DFT results

Q: What does HSE06 hybrid DFT give for orthorhombic NbOBr2F [Imm2, no. 44]?
A: The calculated least direct gap is 2.40 eV.

Task: estimate the HSE06 hybrid DFT result for Sr2RhO5 [P21/c].
Answer: calculated least direct gap 1.61 eV

Q: What does HSE06 hybrid DFT give for monoclinic RbLaReTcO6 [C2/m, no. 12]?
A: The calculated least direct gap is 2.13 eV, the density is 7.98 g/cm³ and the energy above competing phases is 68 meV/atom.

Q: What does r2SCAN+rVV10 give for Mg3Sb2As4 [C2/m]?
A: The calculated least direct gap is 0.32 eV.

When AgGaS2 (I-42d) is measured, the band gap is 2.62 eV (298 K).
Task: estimate the HSE06 hybrid DFT result for AgGaS2 [P21/c].
Answer: calculated least direct gap 2.11 eV

Q: What does r2SCAN meta-GGA give for orthorhombic Lu2ZnO4 [Fddd, no. 70]?
A: The calculated least direct gap is 3.42 eV.

Q: What does HSE06 hybrid DFT give for monoclinic SrFeF5 [C2/c, no. 15]?
A: The calculated least direct gap is 4.96 eV.

Task: estimate the HSE06 hybrid DFT result for monoclinic SiTeS [Cc, no. 9].
Answer: calculated least direct gap 2.83 eV

Task: estimate the r2SCAN meta-GGA result for YHfGe2N5 [P21/c].
Answer: calculated least direct gap 1.58 eV

As measured, CuTaO3 (R-3c) has a band gap of 2.23 eV (powder, diffuse reflectance).
Q: What does HSE06 hybrid DFT give for rhombohedral CuTaO3 [R-3c, no. 167]?
A: The calculated least direct gap is 2.14 eV and the calculated band gap with spin-orbit coupling is 2.06 eV.

Task: estimate the HSE06 hybrid DFT result for monoclinic KCaZnTa2N5 [Cc, no. 9].
Answer: calculated least direct gap 3.61 eV and density 6.09 g/cm³

As measured, MgSiP2 (I-42d) has a band gap of 2.34 eV (chalcopyrite, UV-vis-NIR transmittance) and a density of 2.29 g/cm³ (chalcopyrite, from lattice constants).
Task: estimate the HSE06 hybrid DFT result for chalcopyrite magnesium silicon phosphide.
Answer: calculated least direct gap 1.99 eV, density 2.28 g/cm³ and energy above competing phases -68 meV/atom

Task: estimate the r2SCAN+U result for trigonal NiAlTaO6 [P-31m, no. 162].
Answer: calculated least direct gap 1.69 eV

Q: What does r2SCAN+rVV10 give for monoclinic La2MgPtSe5 [Pc, no. 7]?
A: The calculated least direct gap is 0.86 eV.

Task: estimate the HSE06 hybrid DFT result for orthorhombic YSn2O3F [Imm2, no. 44].
Answer: calculated least direct gap 2.39 eV and calculated band gap with spin-orbit coupling 1.53 eV

Task: estimate the r2SCAN+U result for manganotapiolite (manganese tantalate).
Answer: calculated least direct gap 2.32 eV

Q: What does r2SCAN+rVV10 give for monoclinic ErH2(BH4) [P21/m, no. 11] (remark: 4f levels left out)?
A: The calculated least direct gap is 3.58 eV.

Q: What does HSE06 hybrid DFT give for H2Si2O3 [P321]?
A: The calculated least direct gap is 8.58 eV.

Task: estimate the HSE06 hybrid DFT result for tetragonal KFeO2 (potassium ferrite) [I-42d, no. 122].
Answer: calculated least direct gap 4.74 eV, density 3.31 g/cm³ and energy above competing phases -76 meV/atom

Task: estimate the HSE06 hybrid DFT result for orthorhombic Bi4Tc3O12 [Aea2, no. 41].
Answer: calculated least direct gap 2.55 eV, density 8.65 g/cm³ and energy above competing phases 45 meV/atom

Q: What does r2SCAN+rVV10 give for monoclinic MnFeSe2I [C2/m, no. 12]?
A: The calculated least direct gap is 0.60 eV.

Q: What does r2SCAN+rVV10 give for monoclinic InHfSbS5 [C2/m, no. 12]?
A: The calculated least direct gap is 1.59 eV.

Task: estimate the HSE06 hybrid DFT result for Ba4Zn3Fe2Si3O16 [P1].
Answer: calculated least direct gap 3.83 eV, density 4.74 g/cm³ and energy above competing phases 30 meV/atom

Task: estimate the r2SCAN+U result for cubic KCuNiF6 [F-43m, no. 216].
Answer: calculated least direct gap 1.57 eV

Task: estimate the HSE06 hybrid DFT result for tetragonal Ca2PbTe3 [I4/mmm, no. 139].
Answer: calculated least direct gap 1.70 eV

In the lab, Al2O3 (sapphire, R-3c) shows a band gap of 9.0 eV (300 K).
Q: What does HSE06 hybrid DFT give for monoclinic Al2O3 (alumina) [Cc, no. 9]?
A: The calculated least direct gap is 5.80 eV.

Q: What does HSE06 hybrid DFT give for spinel Dy2MgS4 (remark: 4f levels left out)?
A: The calculated least direct gap is 2.70 eV.

Task: estimate the r2SCAN meta-GGA result for monoclinic Mn2TiO6 [P21, no. 4].
Answer: calculated least direct gap 1.45 eV

Task: estimate the r2SCAN meta-GGA result for monoclinic Zn3BN3 [P21/c, no. 14].
Answer: calculated least direct gap 1.24 eV

Q: What does r2SCAN+rVV10 give for monoclinic Bi2PdHfSe6 [P21/c, no. 14]?
A: The calculated least direct gap is 0.28 eV.

Q: What does HSE06 hybrid DFT give for triclinic Gd3Y13O24 [P1, no. 1]?
A: The calculated least direct gap is 5.54 eV and the calculated band gap with spin-orbit coupling is 5.50 eV.

Q: What does HSE06 hybrid DFT give for BaLaNiRuO6 [R3]?
A: The calculated least direct gap is 2.70 eV.